Ti₅Ir (Cmmm, #65) | LDA | average DOS within approximately ±0.2 eV of the Fermi level 1.400 states/eV per atom
B1 InP, +1% biaxial strain parallel to (110) | GFN1-xTB (tight binding) | V/N 20.3 Å^3/atom; vs expt.: unstrained InP (F-43m): volume 25.41 Å³/atom (diffraction)